DFT results

Heusler Fe<sub>2</sub>GaV, -2.25% equibiaxial strain in (001) / DFT (LDA) (remark: without LO-TO splitting) / ω<sub>max</sub>(Γ): 333 1/cm
Ba2CuSeO6 (Fm-3m) / DFT (r2SCAN) / volume per atom: 12.6 Å³/atom
MgPb2S2Se (I4/mmm) / DFT-PBEsol (remark: doubtful) / ε(0): 74.0
LaPdNiZn (R3m) / hybrid DFT (HSE06) / wavenumber of the lowest-lying optical phonon at the Brillouin zone centre (negative if imaginary): 77.76 1/cm
TaMoCoPt (Pmmm) / DFT (r2SCAN) / electronic DOS in a window of about ±0.2 eV centered on the Fermi energy: 0.505 states/eV per atom / mean Fermi speed: 5.617 10⁵ m/s
MgSe (#160), +3% axial strain in the [1-100] direction / revTPSS / volume per atom: 26.8 Å³/atom
ScRh<sub>3</sub>B<sub>2</sub> (#191), [0001], [1-100] shear strain component = +4.5% / PET-OMAD-S (machine-learned potential) / strain energy: 8.484 meV/atom / τ<sub>shear</sub>: 4.921 GPa
Ti6InSn (Pm-3) / DFT (r2SCAN) / mass per unit volume: 6.024 g/cc / average distance from each atom to its closest neighbor: 2.691 angstrom / lattice parameter along the a axis: 5.236 angstrom / average nearest-neighbor distance at the 12-coordinate Sn site: 2.928 angstrom
ε-InSe (P-6m2), -3% uniaxial strain along [0001], other dimensions held / HSE06+D3 / calculated bandgap energy: 1.03 eV [expt.: unstrained InSe (P-6m2): band gap 1.31 eV (4 K, near-band-edge photoluminescence peak)]
SrY<sub>2</sub>O<sub>4</sub> (#227) / DFT (LDA) / direction-averaged hole mass m<sub>h</sub> (harmonic mean): 1.496 m_e
PdNiBi (#189) / DFT-PBEsol / volume per atom: 17.2 Å³/atom
FeRh2In (P4/mmm), at 3 GPa / DFT-PBEsol / electronic DOS in a window of about ±0.2 eV centered on the Fermi energy: 0.839 states/eV per atom / mean Fermi speed: 2.277 10⁵ m/s / spin polarisation of the electronic states near the Fermi level: -71.32 % / highest spin moment of any atom: 3.217 μB
CuAuCdGeS<sub>3</sub>Te (#1), at a pressure of 1 GPa / optB88-vdW (remark: doubtful: the gap is so narrow that the bands may be crossed or inverted) / calculated bandgap energy: 0.05 eV
In<sub>4</sub>Se<sub>3</sub>S (#160), -0.5% axial strain in the [11-20] direction / RS-DDH / calculated smallest valence-to-conduction band gap at the same k-point: 1.337 eV
fluorite-type CoSi2 (Fm-3m), -1% uniaxial strain along [111] / rVV10 / electronic DOS in a window of about ±0.2 eV centered on the Fermi energy: 0.361 states/eV per atom / mean Fermi speed: 7.204 10⁵ m/s / strain energy: 1.052 meV/atom / uniaxial normal stress (compression negative): -2.469 GPa
Zn3WN4 (I-42m), -1% biaxial strain in the (100) plane / DFT (LDA) / volume per atom: 11.6 Å³/atom
Ni<sub>3</sub>Al<sub>2</sub>Bi (#187) / PBEsol+DMFT / maximum PM-phase persistent d-shell moment: 0.053 μB / largest instantaneous d-electron local moment: 0.956 μB / quasiparticle mass renormalisation: 1.218
LuO2 (C2/m) / optB88-vdW / calculated bandgap energy: 3.49 eV
TiVC (I-42d) / DFT-PBEsol / calculated bandgap energy: 0.00 eV
Ag<sub>2</sub>HgGeS<sub>2</sub>Se<sub>2</sub> (#5) / DFT-PBEsol / volume per atom: 24.0 Å³/atom
Nb3VGa2C2 (P3m1) / DFT-PBEsol / electronic DOS in a window of about ±0.2 eV centered on the Fermi energy: 0.473 states/eV per atom / Voigt–Reuss–Hill shear modulus: 118.5 GPa / VRH Young's modulus: 294.8 GPa / elastic stiffness coefficient c<sub>11</sub>: 337.5 GPa / elastic stiffness coefficient c<sub>12</sub>: 95.97 GPa / elastic stiffness coefficient c<sub>13</sub>: 139.4 GPa
HfNb<sub>2</sub> (#65) / hybrid DFT (HSE06) (remark: without LO-TO splitting) / ω<sub>max</sub>(Γ): 217 1/cm
SrIn<sub>2</sub>S<sub>4</sub> (#97) / r2SCAN+D3(BJ)-ATM (remark: without LO-TO splitting) / ω<sub>max</sub>(Γ): 360 1/cm
BaZrN<sub>2</sub> (#129) / MGGAC / calculated smallest valence-to-conduction band gap at the same k-point: 1.668 eV [expt.: smallest direct gap 1.99 eV (298 K, diffuse reflectance)]